DFT (r2SCAN) gives Ti$_3$O$_4$ (No. 63) a density of 5.02 g/cm³, an energy above competing phases of 75 meV/atom, a cohesive energy of 6.62 eV/atom and a states at Fermi level of 0.26 per eV per atom. r2SCAN+D4 predicts that N$_2$H$_2$O$_7$Br$_2$ (No. 5) (spin-unpolarized) has a density of 2.29 g/cm³. DFT (r2SCAN) predicts that pavonite (Bi$_3$AgS$_5$) has a calculated band gap of 0.8 eV. Measurements on it find a band gap of 0.6 eV (polycrystal, 295 K, diffuse reflectance absorption edge). DFT (PBE) predicts that Fe$_2$LaP$_2$ (No. 139) has a formation energy of -1.0 eV/atom. DFT (r2SCAN) predicts that Ca2Pt9B5 (P-6m2) has a volume of 15 Å³/atom. DFT (r2SCAN) predicts that MnCu$_3$S$_4$ (No. 215) has a spin polarisation of a current along its best direction of 0.0 %, a largest altermagnetic splitting of 0.00 eV and a mean altermagnetic splitting of 0.000 eV. DFT (r2SCAN) gives LaCoC2 (Amm2) a formation energy of -0.3 eV/atom. r2SCAN+D4 predicts that NH$_2$Se$_2$Br$_2$ (No. 2) has a density of 3.76 g/cm³ and an energy above competing phases of 185 meV/atom. r2SCAN+rVV10 gives Ca$_3$CCl$_2$ (No. 71) a calculated least direct gap of 0.59 eV. DFT (r2SCAN) predicts that Li2Si2S5 (I-4) has a bulk modulus of 6 GPa. DFT (PBE) predicts that BeFe$_4$V$_2$Si (No. 123) has a magnetic moment of 0.0 μB/atom. r2SCAN+rVV10 gives K$_4$TeO$_5$ (No. 79) a volume of 17 Å³/atom. HSEsol predicts that SrIF (No. 166) has a formation energy of -2.9 eV/atom. DFT (r2SCAN) gives SnYLi (No. 194) a volume of 23 Å³/atom. DFT (r2SCAN) gives Ni$_3$Ge (No. 225) a formation energy of -0.2 eV/atom. Experimentally, Ni3Ge (Pm-3m) has a formation enthalpy of -117 kJ/mol. hybrid DFT (HSE06) predicts that α-PtO$_2$ (No. 186) has a calculated band gap of 3.0 eV. In experiments on PtO2 (P-3m1), the band gap is 1.8 eV (nanostructure, quoted from Jin et al.). r2SCAN+rVV10 predicts that Ba5CaIn2O2 (I4/mmm) has a volume of 31 Å³/atom. DFT (r2SCAN) gives KEuFe4As4 (P4/mmm) a shear modulus of 26.9 GPa and a Young's modulus of 66 GPa. r2SCAN+U predicts that double perovskite WFeSr$_2$O$_6$ has a density of 6.69 g/cm³ and an energy above competing phases of -36 meV/atom. DFT (r2SCAN) predicts that CsFe2O4 (I-4) has a largest atomic moment of 3.45 μB, a magnetisation of 0.09 T, a size of the spin polarisation at Fermi level of 100 % and a lead of parallel spins over the best other order of -291 meV per magnetic atom. r2SCAN+rVV10 predicts that La$_2$TeBr$_2$ (No. 164) has a formation energy of -1.9 eV/atom. DFT (r2SCAN) gives SnInI$_3$ (No. 161) a formation energy of -0.5 eV/atom. DFT (r2SCAN) predicts that Ni$_3$Mg$_5$Li$_2$O$_{10}$ (No. 2) has a shear modulus of 112 GPa and a Young's modulus of 273 GPa. DFT (r2SCAN) gives SrLiSF (No. 129) a magnetic moment of 0.0 μB/atom.